According to DFT-PBEsol, MnNiGa4 in P4/mmm has a total magnetic moment per atom of 0.35 μB per atom.
At the PET-OMat-S (machine-learned potential) level, Co8Fe4AlSi3 in Pm-3m (+3% biaxial strain in the (001) plane, other dimensions held) shows a strain energy E_s of 25.47 meV/atom and a mean in-plane stress σ_∥ (positive = tensile) of 11.79 GPa.
According to DFT-HSE06, Ti6TeS in Pm (remark: doubtful: it includes the strain energy of another functional's geometry) has an energy measured from that of the Amm2 ordering with an unlike-pair fraction of 0% of 1.546 meV/atom.
At the DFT-r2SCAN level, Cr8Ru in I4/mmm (-1.5% biaxial strain in the (001) plane) shows an electronic DOS in a window of about ±0.2 eV centered on the Fermi energy of 0.875 states/eV per atom, a strain energy E_s of 9.747 meV/atom and a mean in-plane stress σ_∥ (positive = tensile) of -9.358 GPa.
Measurements on unstrained Hf2Ge (I4/mcm) find a band gap of 0 eV (metallic, no gap). At the DFT-r2SCAN level, Hf2Ge in I4/mcm (+1.5% uniaxial strain along [001]) shows a calculated E_gap of 0.00 eV.
At the r2SCAN+D3(BJ) level, C18H12N2O2 in C2 (at 2 GPa) shows a largest C–ligand distance in the first coordination shell of 1.453 Å and a relative volume change of -11.51 %.
According to HSE06+D3, C5H3IN2O2 in P1 (at 4 GPa) has a calculated minimum direct energy gap of 2.259 eV and a median of the optical transition energies of 7.559 eV.
At the DFT-PBEsol level, CuGaSi2O6 in R3 (-1% biaxial strain in the (0001) plane) shows a conduction-band effective mass of 0.36 m₀.
In experiments on unstrained Si (orthorhombic o-Si24 (CAS zeolite type), Cmcm), the band gap is 1.3 eV (quasidirect, approximate). At the DFT (LDA) level, open-framework Si (Si24) in Cmcm (+0.8% uniaxial strain along [001]) shows a calculated E_gap of 0.40 eV.
According to DFT-r2SCAN, Ce2N2Cl5 in Cmmm (at 3 GPa) has a largest Ce–ligand distance in the first coordination shell of 1.993 Å and a relative volume change of -8.592 %.
At the DFT-r2SCAN level, CsAlS2 in C2/c shows an average volume per atom of 31.3 A^3/atom.
According to DFT-PBEsol, Fe5Ir in Amm2 (remark: doubtful) has an a-axis lattice constant of 3.960 Å, a b of 2.515 Å, a lattice parameter c of 12.98 Å, a volumetric mass density of 12.11 g/cm3 and a mean nearest-neighbour distance of 2.429 Å.
At the SevenNet-l3i5 (machine-learned potential) level, MgRu2CoC in P4/mmm shows an average volume per atom of 12.4 A^3/atom.
According to PET-OMat-S (machine-learned potential), La4Au3Cu in Pmm2 has a lowest ω_opt(Γ) (< 0 if imaginary) of 19.32 cm-1.
According to MACE-MPA-0 (machine-learned potential), LaSc3As4Se4 in Pm has a lowest ω_opt(Γ) (< 0 if imaginary) of 70.78 cm-1.
At the vdW-DF2 level, Zr6ZnSb2 in P-62m (at 3 GPa) shows an electronic DOS in a window of about ±0.2 eV centered on the Fermi energy of 0.690 states/eV per atom.